{"compound": "antimony(III) selenide", "space_group": "Pnma, no. 62", "system": "+0.75% biaxial strain in the (100) plane", "method": "PBE+D3(BJ)", "volume [Å³/atom]": 26.6, "lab value": "unstrained Sb2Se3 (Pnma): volume = 26.92 Å³/atom (diffraction)"}
{"compound": "Fe4PtNi3", "space_group": "P4/mmm", "system": "+4.5% shear strain between [001] and [110]", "method": "DFT (PBEsol)", "mean NN distance [Å]": 2.462, "shortest Ni nearest-neighbour distance [Å]": 2.440, "longest Ni–neighbour distance in the first coordination sphere [Å]": 2.631}
{"compound": "alpha-cristobalite germanium oxide", "space_group": "P4₁2₁2, no. 92", "method": "RPBE", "volume [Å³/atom]": 16.1, "lab value": "GeO2 (P42/mnm): volume = 9.26 Å³/atom (diffraction)"}
{"compound": "SrFe₂ZrO₆", "space_group": "P4/mmm, no. 123", "system": "at 8 GPa", "method": "DFT (PBEsol)", "lattice parameter along the a axis [Å]": 3.653, "lattice constant c [Å]": 7.350, "ρ [g/cm^3]": 6.545, "mean NN distance [Å]": 1.971, "shortest Zr nearest-neighbour distance [Å]": 2.393, "longest Zr–neighbour distance in the first coordination sphere [Å]": 2.583}
{"compound": "InAl₃O₆", "space_group": "Cm, no. 8", "system": "on the lattice of GaAl3O6", "method": "HSE06@PBE", "computed band gap [eV]": 4.62}
{"compound": "Pb₃LaTa₃O₁₂", "space_group": "R3m, no. 160", "system": "+2% uniaxial strain along [0001], other dimensions held", "method": "DFT (PBEsol)", "reciprocal of the direction-averaged inverse hole effective mass [m₀]": 0.888, "total energy per atom referenced to zero strain [meV per atom]": 3.098, "uniaxial tensile stress (negative in compression) [GPa]": 3.960}
{"compound": "PdSbI", "space_group": "Pca2₁, no. 29", "system": "-4.5% biaxial strain in the (001) plane", "method": "PBE+D3(BJ)", "mean density of states in a window of roughly ±0.4 eV centred on E_F [states/eV per atom]": 0.479, "average in-plane stress (tensile positive) [GPa]": -3.626}
{"compound": "TaPtSe₄", "space_group": "C2/m, no. 12", "system": "at 3 GPa", "method": "PBE+D3(BJ)", "longest Ta–neighbour distance in the first coordination sphere [Å]": 2.581, "volume strain ε_V [%]": -5.984}
{"compound": "Cs2Au2Zr2PN3", "space_group": "Fmm2", "method": "PET-OMAD-S (machine-learned potential)", "remark": "without LO-TO splitting", "highest optical phonon frequency at Γ [cm^-1]": 739}
{"compound": "WMoS2Te2", "system": "sheet", "method": "DFT (PBE)", "remark": "doubtful: it includes the strain energy of another functional's geometry", "E_f [eV per atom]": -0.45}
{"compound": "Bi₂FeAlO₆", "space_group": "P4/mmm, no. 123", "system": "at 8 GPa", "method": "PBEsol+U", "mean density of states in a window of roughly ±0.2 eV centred on E_F [states/eV per atom]": 0.045, "degree of spin polarisation around E_F [%]": 39.68}
{"compound": "Ba₂TiSnO₆", "space_group": "P4/mmm, no. 123", "system": "+2.4% uniaxial strain along [001]", "method": "PW91", "computed band gap [eV]": 1.57}